Computed values

* Al2GaInO6 (Cm), +1.5% biaxial strain in the (100) plane: SevenNet-l3i5 (machine-learned potential) cell volume per atom 11.3 Å3/atom
* FeSr2SO6 (Fm-3m): PET-OMat-S (machine-learned potential) cell volume per atom 11.3 Å3/atom
* Hf2Ni21B6 (Fm-3m): PBE cell volume per atom 10.2 Å3/atom
* AlN (Fm-3m), -2% biaxial strain in the (111) plane: PBE cell volume per atom 8.1 Å3/atom; vs experimental value: unstrained AlN (P63mc): volume 10.43 Å³/atom (diffraction)